DFT results

Task: estimate the PBEsol result for Si₂SnGe [P4̄m2, No. 115].
Answer: elastic constant C44 55.58 GPa, Poisson's ratio (Hill average) 0.233, Vickers hardness (empirical estimate) 6.821 GPa, longitudinal speed of sound in a polycrystal 5.503 km/s, transverse speed of sound in a polycrystal 3.249 km/s and elastic Debye temperature 371.5 K

Task: estimate the MACE-MPA-0 (machine-learned potential) result for Ga₂NP [P4̄m2, No. 115].
Answer: elastic constant C44 43.43 GPa, Poisson's ratio (Hill average) 0.306, Vickers hardness (empirical estimate) 5.371 GPa, longitudinal speed of sound in a polycrystal 5.176 km/s, transverse speed of sound in a polycrystal 2.735 km/s and elastic Debye temperature 360.5 K

Q: What does PET-MAD-S 1.6 (machine-learned potential) give for Tl₂BrI [P4/mmm, No. 123]?
A: The elastic constant C44 is 11.28 GPa.

Task: estimate the SevenNet-l3i5 (machine-learned potential) result for PbSi₅C₅Sn [P3m1, No. 156].
Answer: elastic constant C44 27.26 GPa, Poisson's ratio (Hill average) 0.306, longitudinal speed of sound in a polycrystal 6.060 km/s, transverse speed of sound in a polycrystal 3.202 km/s and elastic Debye temperature 444.9 K

Q: What does MACE-MPA-0 (machine-learned potential) give for Mg2Zn3O5 [R3m]?
A: The elastic constant C44 is 38.21 GPa.

Q: What does revPBE give for chalcopyrite cadmium tin arsenide [I4̄2d, No. 122]?
A: The elastic constant C44 is 28.62 GPa, the Poisson's ratio (Hill average) is 0.294, the longitudinal speed of sound in a polycrystal is 3.805 km/s, the transverse speed of sound in a polycrystal is 2.057 km/s and the elastic Debye temperature is 218.3 K.
In the lab, CdSnAs2 (I-42d) shows a transverse speed of sound of 2.06 km/s and a Debye temperature of 234 K (from data near 4 K, thermal conductivity).

Task: estimate the PBE result for face-centered cubic silver.
Answer: elastic constant C44 41.56 GPa, Poisson's ratio (Hill average) 0.363, longitudinal speed of sound in a polycrystal 3.564 km/s, transverse speed of sound in a polycrystal 1.655 km/s and elastic Debye temperature 212.4 K
In the lab, it shows a C44 of 46.5 GPa (single crystal, 300 K), a Poisson's ratio of 0.367 (fcc), a longitudinal speed of sound of 3.646 km/s (298 K, quasi-isotropic), a transverse speed of sound of 1.6 km/s (0.99 fine) and a Debye temperature of 225 K (fcc, bulk value).

Task: estimate the PET-OMat-S (machine-learned potential) result for Mo₂K₃O₇I [P6₃/mmc, No. 194].
Answer: elastic constant C44 3.81 GPa, Poisson's ratio (Hill average) 0.352, longitudinal speed of sound in a polycrystal 3.078 km/s, transverse speed of sound in a polycrystal 1.472 km/s and elastic Debye temperature 179.1 K

Q: What does r²SCAN+rVV10 give for tantalum diboride [P6₃/mmc, No. 194]?
A: The elastic constant C44 is 267.0 GPa, the Poisson's ratio (Hill average) is 0.174, the longitudinal speed of sound in a polycrystal is 7.380 km/s, the transverse speed of sound in a polycrystal is 4.639 km/s and the elastic Debye temperature is 713.0 K.
In experiments on TaB2 (P6/mmm), the Debye temperature is 545 K.

Q: What does MACE-MPA-0 (machine-learned potential) give for AlGa₅As₃Sb₃ [P3m1, No. 156]?
A: The elastic constant C44 is 23.84 GPa, the Poisson's ratio (Hill average) is 0.283, the Vickers hardness (empirical estimate) is 4.166 GPa, the longitudinal speed of sound in a polycrystal is 4.260 km/s, the transverse speed of sound in a polycrystal is 2.345 km/s and the elastic Debye temperature is 260.6 K.

Q: What does PBEsol give for Heusler YCu2In [Fm-3m]?
A: The elastic constant C44 is 50.62 GPa, the Poisson's ratio (Hill average) is 0.308, the longitudinal speed of sound in a polycrystal is 4.446 km/s, the transverse speed of sound in a polycrystal is 2.339 km/s and the elastic Debye temperature is 300.1 K.

Task: estimate the SevenNet-l3i5 (machine-learned potential) result for zinc orthotellurate [R3, No. 146].
Answer: elastic constant C44 24.00 GPa, Poisson's ratio (Hill average) 0.384, longitudinal speed of sound in a polycrystal 5.503 km/s, transverse speed of sound in a polycrystal 2.391 km/s and elastic Debye temperature 358.8 K

Q: What does PBEsol give for VIr3 [Pm-3m] (on the lattice of TaIr3)?
A: The elastic constant C44 is 225.1 GPa, the Poisson's ratio (Hill average) is 0.198, the longitudinal speed of sound in a polycrystal is 5.300 km/s, the transverse speed of sound in a polycrystal is 3.252 km/s and the elastic Debye temperature is 436.9 K.

Task: estimate the PBE result for Al₂CoRu [Fm3̄m, No. 225].
Answer: elastic constant C44 122.3 GPa, Poisson's ratio (Hill average) 0.254, longitudinal speed of sound in a polycrystal 6.957 km/s, transverse speed of sound in a polycrystal 3.994 km/s and elastic Debye temperature 567.0 K

Task: estimate the PET-OMat-S (machine-learned potential) result for V₂STe₂ [P6̄m2, No. 187].
Answer: elastic constant C44 30.34 GPa, Poisson's ratio (Hill average) 0.209, longitudinal speed of sound in a polycrystal 3.450 km/s, transverse speed of sound in a polycrystal 2.092 km/s and elastic Debye temperature 242.4 K

Q: What does PBE give for fcc copper?
A: The elastic constant C44 is 78.04 GPa, the Poisson's ratio (Hill average) is 0.338, the longitudinal speed of sound in a polycrystal is 4.840 km/s, the transverse speed of sound in a polycrystal is 2.393 km/s and the elastic Debye temperature is 349.4 K.
In experiments on Cu (Fm-3m), the C44 is 75 GPa (from elastic measurements), the Poisson's ratio is 0.35 (annealed), the longitudinal speed of sound is 5.01 km/s (approximate), the transverse speed of sound is 2250 m/s (polycrystal, ultrasonic) and the Debye temperature is 343 K (calorimetric, low temperature).

Q: What does PBE give for tantalum tetratelluride [P4/mcc, No. 124]?
A: The elastic constant C44 is 12.37 GPa.

Task: estimate the SevenNet-l3i5 (machine-learned potential) result for AlZnW₂ [P4/mmm, No. 123].
Answer: elastic constant C44 119.6 GPa, Poisson's ratio (Hill average) 0.403, longitudinal speed of sound in a polycrystal 4.567 km/s, transverse speed of sound in a polycrystal 1.843 km/s and elastic Debye temperature 251.0 K

Q: What does SevenNet-0 (machine-learned potential) give for HgPbCs₂Br₆ [P4/mmm, No. 123]?
A: The elastic constant C44 is 4.84 GPa.

Task: estimate the LDA result for Si3Ge2Sn [P3m1].
Answer: elastic constant C44 47.93 GPa, Poisson's ratio (Hill average) 0.217, Vickers hardness (empirical estimate) 8.098 GPa, longitudinal speed of sound in a polycrystal 5.861 km/s, transverse speed of sound in a polycrystal 3.523 km/s and elastic Debye temperature 412.1 K

Task: estimate the MACE-MPA-0 (machine-learned potential) result for HgCdSeTe [P3m1, No. 156].
Answer: elastic constant C44 10.93 GPa, Poisson's ratio (Hill average) 0.343, longitudinal speed of sound in a polycrystal 2.882 km/s, transverse speed of sound in a polycrystal 1.410 km/s and elastic Debye temperature 145.9 K

Task: estimate the PET-MAD-S 1.6 (machine-learned potential) result for MoHfCN [R3m, No. 160].
Answer: elastic constant C44 153.5 GPa, Poisson's ratio (Hill average) 0.302, longitudinal speed of sound in a polycrystal 6.173 km/s, transverse speed of sound in a polycrystal 3.289 km/s and elastic Debye temperature 490.8 K

Task: estimate the GFN1-xTB (tight binding) result for In₆PN₅ [P31m, No. 157].
Answer: elastic constant C44 21.11 GPa, Poisson's ratio (Hill average) 0.342, Vickers hardness (empirical estimate) 3.875 GPa, longitudinal speed of sound in a polycrystal 4.280 km/s, transverse speed of sound in a polycrystal 2.097 km/s and elastic Debye temperature 264.0 K

Q: What does SevenNet-l3i5 (machine-learned potential) give for TiLa₂PbO₆ [R3̄, No. 148]?
A: The elastic constant C44 is 30.51 GPa, the Poisson's ratio (Hill average) is 0.317, the longitudinal speed of sound in a polycrystal is 4.474 km/s, the transverse speed of sound in a polycrystal is 2.318 km/s and the elastic Debye temperature is 310.1 K.

Q: What does PET-OMat-S (machine-learned potential) give for SnAuNi₂ [P4/mmm, No. 123]?
A: The elastic constant C44 is 70.59 GPa, the Poisson's ratio (Hill average) is 0.367, the longitudinal speed of sound in a polycrystal is 4.077 km/s, the transverse speed of sound in a polycrystal is 1.868 km/s and the elastic Debye temperature is 255.1 K.

Task: estimate the EAM (force field) result for NiCo₂Ag [P4mm, No. 99].
Answer: elastic constant C44 71.42 GPa, Poisson's ratio (Hill average) 0.349, longitudinal speed of sound in a polycrystal 4.659 km/s, transverse speed of sound in a polycrystal 2.245 km/s and elastic Debye temperature 320.8 K

Q: What does MACE-MPA-0 (machine-learned potential) give for ZnRu₂La [P6₃/mmc, No. 194]?
A: The elastic constant C44 is 23.58 GPa and the Poisson's ratio (Hill average) is 0.445.

Q: What does MACE-MPA-0 (machine-learned potential) give for Ta₃Sr₂BaO₉ [P4/mmm, No. 123]?
A: The elastic constant C44 is 51.21 GPa, the Poisson's ratio (Hill average) is 0.320, the longitudinal speed of sound in a polycrystal is 5.777 km/s, the transverse speed of sound in a polycrystal is 2.975 km/s and the elastic Debye temperature is 415.3 K.

Q: What does SevenNet-0 (machine-learned potential) give for Zr₅Hf₂N₇ [R3̄m, No. 166]?
A: The elastic constant C44 is 123.2 GPa.

Task: estimate the PET-OMat-S (machine-learned potential) result for ScMn₂CrN [P4/mmm, No. 123].
Answer: elastic constant C44 66.98 GPa, Poisson's ratio (Hill average) 0.294, longitudinal speed of sound in a polycrystal 6.251 km/s, transverse speed of sound in a polycrystal 3.374 km/s and elastic Debye temperature 492.9 K

Q: What does PET-OMat-S (machine-learned potential) give for magnesium oxide [P4₂/mnm, No. 136] (in the ZnO lattice)?
A: The elastic constant C44 is 46.27 GPa and the Poisson's ratio (Hill average) is 0.313.
Experiment gives unstrained MgO (cubic, Fm-3m) a Poisson's ratio of 0.18.

Task: estimate the PET-MAD-S 1.6 (machine-learned potential) result for CSi₂ [P3̄m1, No. 164].
Answer: elastic constant C44 59.91 GPa